Computed values

ordered SrBr1.75Cl0.25 (No. 6) by DFT (PBEsol) => polycrystalline P-wave velocity 2.877 km s⁻¹, transverse acoustic velocity vT in polycrystalline form 1.566 km s⁻¹, Debye temperature ΘD from the average sound velocity 161.5 K
FePtNi2 (No. 123) by DFT (PBEsol) => polycrystalline P-wave velocity 5.460 km s⁻¹, transverse acoustic velocity vT in polycrystalline form 2.932 km s⁻¹, Debye temperature ΘD from the average sound velocity 426.2 K
NbRuAl (No. 63) by DFT (PBEsol) => polycrystalline P-wave velocity 6.316 km s⁻¹, transverse acoustic velocity vT in polycrystalline form 3.228 km s⁻¹, Debye temperature ΘD from the average sound velocity 431.5 K
TiMo2Cu (F-43m) by EAM (force field) => polycrystalline P-wave velocity 5.470 km s⁻¹, transverse acoustic velocity vT in polycrystalline form 2.922 km s⁻¹, Debye temperature ΘD from the average sound velocity 389.0 K
rocksalt SnAs (No. 225) by PET-OMAD-S (machine-learned potential) => polycrystalline P-wave velocity 3.962 km s⁻¹, transverse acoustic velocity vT in polycrystalline form 2.062 km s⁻¹, Debye temperature ΘD from the average sound velocity 240.6 K; vs expt.: Debye temperature 204 K (single crystal, calorimetric, T^3 term of low-temperature specific heat)
HfPdCu4 (F-43m) by PET-OMat-S (machine-learned potential) => polycrystalline P-wave velocity 4.563 km s⁻¹, transverse acoustic velocity vT in polycrystalline form 2.290 km s⁻¹, Debye temperature ΘD from the average sound velocity 320.2 K
SrCaAgBi (No. 216) by r2SCAN meta-GGA => polycrystalline P-wave velocity 3.283 km s⁻¹, transverse acoustic velocity vT in polycrystalline form 1.877 km s⁻¹, Debye temperature ΘD from the average sound velocity 199.6 K
LiMg3La2Pd4 (No. 21) by DFT (PBEsol) => polycrystalline P-wave velocity 3.858 km s⁻¹, transverse acoustic velocity vT in polycrystalline form 1.715 km s⁻¹, Debye temperature ΘD from the average sound velocity 210.7 K
Ag2Cu3 (No. 12) by DFT (PBEsol) => polycrystalline P-wave velocity 4.336 km s⁻¹, transverse acoustic velocity vT in polycrystalline form 1.822 km s⁻¹, Debye temperature ΘD from the average sound velocity 257.3 K
Cs2SrZn2SeS3 (No. 8) by DFT (PBEsol) => polycrystalline P-wave velocity 3.392 km s⁻¹, transverse acoustic velocity vT in polycrystalline form 1.962 km s⁻¹, Debye temperature ΘD from the average sound velocity 214.0 K
Cs4Si2AsP3 (No. 8) by DFT (PBEsol) => polycrystalline P-wave velocity 2.816 km s⁻¹, transverse acoustic velocity vT in polycrystalline form 1.495 km s⁻¹, Debye temperature ΘD from the average sound velocity 155.6 K
Mg6S3OSe2 (No. 1) by DFT (PBEsol) => polycrystalline P-wave velocity 5.594 km s⁻¹, transverse acoustic velocity vT in polycrystalline form 2.626 km s⁻¹, Debye temperature ΘD from the average sound velocity 317.4 K
TaMoNiAl (F-43m) by HSE06 hybrid DFT => polycrystalline P-wave velocity 5.618 km s⁻¹, transverse acoustic velocity vT in polycrystalline form 3.018 km s⁻¹, Debye temperature ΘD from the average sound velocity 410.5 K
Ba2Ge (No. 225) by PET-OMAD-S (machine-learned potential) => polycrystalline P-wave velocity 2.936 km s⁻¹, transverse acoustic velocity vT in polycrystalline form 1.709 km s⁻¹, Debye temperature ΘD from the average sound velocity 163.3 K
Ti2CuAg3 (P-6m2) by HSE06 hybrid DFT => polycrystalline P-wave velocity 4.547 km s⁻¹, transverse acoustic velocity vT in polycrystalline form 2.208 km s⁻¹, Debye temperature ΘD from the average sound velocity 292.1 K
Rb4Ta3NbO12 (Im-3m) by SevenNet-0 (machine-learned potential) => polycrystalline P-wave velocity 6.849 km s⁻¹, transverse acoustic velocity vT in polycrystalline form 4.019 km s⁻¹, Debye temperature ΘD from the average sound velocity 556.1 K
V3Zn6Al2Ga (No. 12) by DFT (PBEsol) => polycrystalline P-wave velocity 6.066 km s⁻¹, transverse acoustic velocity vT in polycrystalline form 3.580 km s⁻¹, Debye temperature ΘD from the average sound velocity 495.6 K
CaIrRh (No. 74) by DFT (PBEsol) => polycrystalline P-wave velocity 4.838 km s⁻¹, transverse acoustic velocity vT in polycrystalline form 2.477 km s⁻¹, Debye temperature ΘD from the average sound velocity 319.1 K
Ta3Ni (No. 223) by MACE-MPA-0 (machine-learned potential) => polycrystalline P-wave velocity 4.296 km s⁻¹, transverse acoustic velocity vT in polycrystalline form 2.340 km s⁻¹, Debye temperature ΘD from the average sound velocity 307.5 K
HfCuZn2 (No. 216) by PET-OMat-S (machine-learned potential) => polycrystalline P-wave velocity 4.018 km s⁻¹, transverse acoustic velocity vT in polycrystalline form 1.922 km s⁻¹, Debye temperature ΘD from the average sound velocity 259.0 K
CsRbSe (F-43m) by SevenNet-0 (machine-learned potential) => polycrystalline P-wave velocity 2.398 km s⁻¹, transverse acoustic velocity vT in polycrystalline form 1.200 km s⁻¹, Debye temperature ΘD from the average sound velocity 109.9 K
ZrRuNiZn (F-43m) by MACE-MPA-0 (machine-learned potential) => polycrystalline P-wave velocity 5.036 km s⁻¹, transverse acoustic velocity vT in polycrystalline form 2.269 km s⁻¹, Debye temperature ΘD from the average sound velocity 308.7 K
ScPd4Au (No. 216) by SevenNet-0 (machine-learned potential) => polycrystalline P-wave velocity 4.216 km s⁻¹, transverse acoustic velocity vT in polycrystalline form 1.858 km s⁻¹, Debye temperature ΘD from the average sound velocity 242.2 K
TiV2CN2 (No. 8) by DFT (PBEsol) => polycrystalline P-wave velocity 9.819 km s⁻¹, transverse acoustic velocity vT in polycrystalline form 5.739 km s⁻¹, Debye temperature ΘD from the average sound velocity 912.2 K